Ru2ThGe2 (#139) was studied in r2SCAN+rVV10, where its volume equals 18.1 Å³ per atom. Within PBEsol, NaMoO2 (R-3m) is found to have a formation energy of -1.76 eV per atom. Within PBE, a (11-20)-oriented Bi2Pt2ScLu surface (#160) (thickness t = 4.7 Å) is found to have a surface energy of 0.91 J/m². a (010)-oriented MgCaSi surface (#62) (thickness t = 6.6 Å) was studied in PET-OMAD-S (machine-learned potential), where its surface energy equals 1.05 J/m². Within r2SCAN+D3(BJ)-ATM, a (100)-oriented Al2GaInN4 surface (#82) (thickness t = 9.1 Å) is found to have a surface energy of 3.03 J/m². Within PBEsol, the Cd(Ag) defect (site 2 of 3) in Ag5Au (#164) (1 out of 20) is found to have a substitution energy of -0.35 eV. Within PBEsol, Ga2Mg4Ag2Se3S5 (#1) is found to have a formation energy of -0.91 eV per atom. Within MACE-MPA-0 (machine-learned potential), In4AlGa3O12 (R3) is found to have a formation energy of -1.95 eV per atom. Cr2ZnO4 (#227) was studied in PBE (remark: not the ground state), where its theoretical widest gap near the Fermi level equals 1.315 eV and its theoretical gap between filled and empty levels equals 1.315 eV. a (010)-oriented W5Mo surface (#65) (thickness t = 6.7 Å) was studied in LDA (remark: doubtful: it includes the strain energy of another functional's geometry), where its surface energy equals 3.93 J/m². FeB-type HfSi (#62) was studied in PBE, where its density of states within about 0.2 eV of the Fermi level equals 0.231 states/eV per atom. Within PBE, a (11-20)-oriented ZrHf3CN3 surface (#160) (thickness t = 8.1 Å) is found to have a work function of 3.22 eV. Within PBE, ordered FeGe0.5Si0.5 (#4) is found to have a density of states within about 0.2 eV of the Fermi level of 0.840 states/eV per atom, a spin polarisation near the Fermi level of -66.89 % and a largest spin moment on one atom of 1.100 μB. The neutral Vac(Ti) defect in NbTiC2 (#123) (supercell size: 32 atoms, reference: pure elements) was studied in r²SCAN, where its formation energy equals 6.61 eV. Within PBE, a (11-20)-oriented Zn2CdMgS4 surface (#156) (thickness t = 9.8 Å) is found to have an ionization potential of 6.17 eV. a (110)-oriented rock-salt PbSe surface (thickness t = 11.0 Å) was studied in SCAN, where its theoretical band gap equals 0.26 eV. As measured, bulk PbSe (NaCl type, Fm-3m) has a band gap of 0.26 eV (at L). a (11-20)-oriented Ti2CN surface (#166) (thickness t = 7.6 Å) was studied in PET-OMat-S (machine-learned potential), where its surface energy equals 3.04 J/m². Within AM05, a (11-20)-oriented ordered CdS0.5Se0.5 surface (#156) (thickness t = 6.3 Å) is found to have an ionization potential of 5.94 eV. AlInCdO4 (#160) was studied in PBE (remark: without LO-TO splitting), where its highest zone-center phonon frequency equals 649 cm⁻¹. A two-dimensional crystal of α-SnSe (2-layer) was studied in HSE06@PBE, where its ionization potential equals 4.67 eV. Experiment gives SnSe (orthorhombic (GeS-type, Pnma)) an ionisation energy of 4.92 eV ((100) face, XPS secondary cut-off). Within PBEsol, Sn8NiCu (#21) is found to have a formation energy of -0.10 eV per atom. Within PBE, the (100) surface of PdAg3 (I4/mmm) (10.3 Å film) is found to have a work function of 4.50 eV. Within PBE+SOC, matlockite-type SrFCl (P4/nmm) is found to have a theoretical band gap of 6.06 eV. NiCoFe2 (#51) was studied in r²SCAN, where its density of states within about 0.2 eV of the Fermi level equals 0.828 states/eV per atom, its spin polarisation near the Fermi level equals -70.24 % and its largest spin moment on one atom equals 2.836 μB. A thin film exposing the (010) face of SnBaS2 (thickness of about 12 Å, with substitution of the outermost Ba by Pb) was studied in r2SCAN+rVV10, where its ionization potential equals 5.11 eV. Ir2CoPdSi8 (#65) was studied in r2SCAN+rVV10 (remark: doubtful: it includes the strain energy of another functional's geometry), where its energy of mixing from PdCo3Si8 and PdIr3Si8 in the Cmmm structure equals 9.944 meV/atom. Within PBEsol, GaScSi2O7 (#5) is found to have a lattice constant a of 6.331 Å, a lattice constant b of 8.307 Å, a lattice constant c of 4.655 Å, a density of 3.923 g/cm³, a mean distance to the nearest neighbour of 1.706 Å and a mean distance from Ga to its 6 nearest neighbours of 2.004 Å. Within LDA, a (11-20)-oriented ordered AlAs0.5Sb0.5 surface (#156) (thickness t = 8.4 Å) is found to have an ionization potential of 5.35 eV. Within r²SCAN, a (11-20)-oriented Zn2Ca2S3Se surface (#156) (thickness t = 6.3 Å) is found to have an electron affinity of 2.56 eV. The neutral Vac(Mg) defect in orthorhombic MgGeN2 (#33) (supercell size: 32 atoms, reference: pure elements) was studied in LDA, where its formation energy equals 7.11 eV. A two-dimensional crystal of Ta2PdS3TeSe2 was studied in PBE, where its formation energy equals -0.70 eV per atom. a (100)-oriented Bi2Pt surface (#139) (thickness t = 6.8 Å) was studied in PBEsol, where its density of states within about 0.2 eV of the Fermi level equals 0.580 states/eV per atom.